Calculated properties

With PBE0@PBE, we obtain for trigonal Ga7InSe7S in P3m1, trigonal a calculated lowest direct band-gap energy E_dir of 2.110 eV.
With PBEsol, we obtain for tetragonal Co6PtFe in P4/mmm, tetragonal (+1.8% shear deformation between [001] and [100]) a density of states within about 0.2 eV of the Fermi energy of 1.182 states/eV per atom, a spin polarisation of the electronic states near the Fermi level of -60.15 %, a largest atomic spin magnetic moment of 2.541 μB, a strain energy of 1.658 meV/atom and a shear stress of 2.653 GPa.
With PBE, we obtain for hcp Sc an atomic volume of 24.6 A^3/atom. Experimentally, Sc (P63/mmc) has a volume of 25.00 Å³/atom (diffraction).
Calculations on orthorhombic CoMgO2 in Pmc21, orthorhombic with PBEsol (remark: not the ground state) yield a largest atomic spin magnetic moment of 2.480 μB.
Calculations on YBr3 in Pm-3m with HSE06 yield a calculated band gap E_g of 4.20 eV.
Calculations on double perovskite NbYBa2O6 (+1% equibiaxial strain in (111)) with r2SCAN yield a strain energy of 2.446 meV/atom and an average in-plane stress (σ_xx + σ_yy)/2 (tensile > 0) of 2.559 GPa.
With PBEsol, we obtain for hexagonal NbTaN2 in P-6m2, hexagonal (+3.6% equibiaxial strain in (10-10)) a calculated band gap E_g of 0.00 eV.
Calculations on CdMnSe2 in R-3m with MACE-MPA-0 (machine-learned potential) yield a G_VRH of 25.67 GPa, a Young's modulus (Voigt–Reuss–Hill average) of 67.96 GPa, an elastic stiffness coefficient c11 of 100.1 GPa, an elastic stiffness coefficient c12 of 44.63 GPa, an elastic stiffness coefficient c13 of 47.85 GPa and an elastic stiffness coefficient c33 of 96.99 GPa.
With PBEsol, we obtain for monoclinic V2NbTaO10 in Pm, monoclinic (remark: doubtful: it includes the strain energy of another functional's geometry) a ΔE_f of -2.55 eV per atom.
Calculations on WMo2C3 in P-6m2 with PBEsol yield an incompressibility of 385 GPa.
With PET-MAD-S 1.6 (machine-learned potential), we obtain for TlSe-type InTlTe2 in I4/mcm an elastic stiffness coefficient c44 of 9.95 GPa, an isotropic Poisson ratio (VRH) of 0.272, a longitudinal acoustic velocity (polycrystalline average) of 2.265 km s⁻¹, a transverse elastic wave velocity in the polycrystal of 1.268 km s⁻¹ and a Θ_D (elastic) of 129.6 K. Experimentally, it has a Debye temperature of 148 K (TlSe type).
Calculations on trigonal GeSiO4 in P321, trigonal with BLYP yield a conduction-band effective mass of 0.59 mₑ.
With PBE, we obtain for tetragonal Co2RhTa in P4/mmm, tetragonal an incompressibility of 252 GPa.
Calculations on 21R-SiC in R3m, rhombohedral (+4.5% uniaxial strain parallel to [0001]) with Tersoff (force field) yield a strain energy of 33.19 meV/atom and a uniaxial stress (tension positive) of 22.74 GPa.
With PET-OMat-S (machine-learned potential), we obtain for L12 ScAl3 in Pm-3m a longitudinal acoustic velocity (polycrystalline average) of 7.367 km s⁻¹, a transverse elastic wave velocity in the polycrystal of 4.472 km s⁻¹ and a Θ_D (elastic) of 568.9 K.
Calculations on hexagonal Nb5N6 in P63/mcm, hexagonal with PBEsol yield an atomic volume of 10.9 A^3/atom. Measurements on Nb5N6 (P63/mcm) find a volume of 11.02 Å³/atom (diffraction).
Calculations on Pb3SeO6 in Cmcm (at 3 GPa) with r2SCAN+rVV10 yield a first-shell Se bond distance (max.) of 1.647 Å and a (V − V_0)/V_0 of -7.203 %.
With PBEsol, we obtain for orthorhombic SrF2 in Pnma, orthorhombic a hole eff. mass (directional harmonic avg.) of 2.130 mₑ.
Calculations on hexagonal B2NP in P-6m2, hexagonal with PBE+D3(BJ) yield a hole eff. mass (directional harmonic avg.) of 0.107 mₑ.
Calculations on orthorhombic Al8Cu2PtRu in C222, orthorhombic (-2.25% biaxial strain parallel to (001), zero out-of-plane strain) with PBEsol yield a density of states within about 0.4 eV of the Fermi energy of 0.404 states/eV per atom, a strain energy of 15.04 meV/atom and an average in-plane stress (σ_xx + σ_yy)/2 (tensile > 0) of -7.485 GPa.
With MACE-MPA-0 (machine-learned potential), we obtain for monoclinic Al4Te2SeS in Pm, monoclinic an incompressibility of 31 GPa.
With PBE, we obtain for a sheet of Ge2PBr (-2.4% in-plane biaxial strain) an average nearest-neighbour interatomic distance of 2.497 Å, a thickness between the outermost atoms of 8.774 Å, a shortest Ge–neighbor distance in the first coordination shell of 2.410 Å and a first-shell Ge bond distance (max.) of 2.932 Å.
With HSE06, we obtain for cubic Li3SbS4 in I-43m, cubic a calculated band gap E_g of 3.01 eV.
Calculations on Mg2ZnO3 in I4/mmm (-1.6% biaxial strain in the (001) plane) with PBE0@PBE yield a calculated band gap E_g of 5.08 eV.